Crystal & Space group & Case & Theory & Remark & Calculated E$_{gap}$ [eV] & expt. \\
\hline
TiWTaC$_3$ & P3m1, trigonal & (11-20) face, 7.7 Å thick layer & DFT-PBEsol & - & 0.00 & - \\
Cd$_2$SeTe & P3m1, trigonal & - & SCAN & - & 0.50 & - \\
AlAs & - & - & HSE06@PBE & - & 2.10 & band gap = 2.17 eV (300 K) \\
In$_3$Ga$_3$SeS$_2$Te$_3$ & - & two-dimensional crystal & PBEsol+D3(BJ) & doubtful: the gap is so narrow that the bands may be crossed or inverted & 0.10 & - \\
Ga2Se3 & - & (010) film, about 12 Å thick & DFT-PBEsol & - & 1.27 & - \\
CoFe & P-6m2, hexagonal & (11-20) face, 6.2 Å thick layer & DFT-PBE & - & 0.00 & bulk CoFe (phase not stated): band gap = 0 eV (metallic, no gap) \\
Ni$_6$Sn$_2$BiSb & Pmm2, orthorhombic & - & DFT-PBEsol & - & 0.00 & - \\
monoclinic InGaO$_3$ & C2/m, monoclinic & - & HSE06@PBE & - & 3.37 & band gap = 3.3 eV (β-Ga2O3 type, approximate) \\
AlGa$_2$B$_3$N$_6$ & Cm, monoclinic & (0 1 0) face, 8.6 Å thick layer & HSE03 & doubtful: the cells may differ in a second way, such as a distortion that only some of them made, so their differences needn't come from the stated change & 3.09 & - \\
Ga3As2Sb & P3m1 & - & DFT-PBE & - & 0.00 & - \\
BaSrBi$_3$Sb$_3$ & P-4m2, tetragonal & - & LDA (VWN) & - & 0.00 & - \\
In$_2$SeS & R3m, rhombohedral & two-dimensional crystal, 2-layer & PBE0@PBE & - & 2.44 & - \\
In2GaSb3 & Imm2 & (010) surface, 13.5 Å film & r2SCAN+rVV10 & - & 0.50 & - \\
Tl3VSeS3 & R3m & - & DFT-PBEsol & - & 1.50 & - \\
zinc-blende AlN & - & (1 1 0) face, 6.2 Å thick layer & SCAN & - & 2.85 & bulk AlN (zinc blende, F-43m): band gap = 5.34 eV (indirect) \\
AgIn & P3m1, trigonal & - & DFT-PBE & - & 0.00 & - \\
Ga$_2$PAs & P3m1, trigonal & (11-20) face, 3.9 Å thick layer & PBEsol+D3(BJ) & - & 1.88 & bulk Ga2PAs (alloy, F-43m): band gap = 2.0 eV (300 K) \\
Nb$_2$Br$_5$Cl$_3$ & Cm, monoclinic & - & r2SCANh & - & 1.70 & - \\
AlBN$_2$ & - & (11-20) thin film, t$_{film}$ ≈ 7 Å, surface ∥ parent {110}_cubic & DFT (LDA) & - & 1.87 & - \\
Li2TaNbO6 & C2 & - & SCAN & - & 4.30 & - \\
zircon (ZrSiO$_4$) & - & (1 1 0) face, 9.4 Å thick layer & DFT-PBEsol & - & 4.30 & bulk ZrSiO4 (body-centred tetragonal, I41/amd): band gap = 6.5 eV (approximate experimental value) \\
Bi$_2$SbAsSeTe$_5$ & Pm, monoclinic & - & HSE06@PBE & - & 0.30 & - \\
ZrSSe & C2/m, monoclinic & two-dimensional crystal, 2-layer & HSE06@PBE & - & 1.46 & ZrSSe (P-3m1): band gap = 1.46 eV (single crystal, n-type, approximate) \\
NbMn & Cmmm, orthorhombic & (0 1 0) face, 11.3 Å thick layer & DFT-PBE & - & 0.00 & - \\
Bi2Sb4Se3Te6 & C2/m & - & HSE06@PBE & doubtful: the step to a band edge, which was taken from another method's bands, may not hold here & 0.00 & - \\
L1₀-ordered AuAg & - & (1 0 1) face, 12.0 Å thick layer & DFT-PBE & - & 0.00 & - \\
Al$_3$As$_2$Sb & Imm2, orthorhombic & (1 0 0) face, 10.3 Å thick layer & DFT-HSE06 & - & 1.27 & - \\
ordered Ga0.5Al0.5InO3 & #146 & - & DFT-PBEsol & - & 2.12 & - \\
CaMnBi$_2$ & P4/nmm, tetragonal & (1 0 0) face, 9.0 Å thick layer & DFT-PBEsol & not the ground state & 0.00 & bulk CaMnBi2 (P4/nmm): band gap = 0 eV (a metal, no gap) \\
Na$_4$TaNb$_3$O$_{12}$ & Im-3m, cubic & - & DFT (LDA) & - & 1.79 & - \\
SnGeTe$_2$ & C2/m, monoclinic & - & DFT-HSE06 & - & 0.24 & - \\
MoRuN$_2$ & P6$_3$/mmc, hexagonal & - & DFT-PBEsol & - & 0.00 & - \\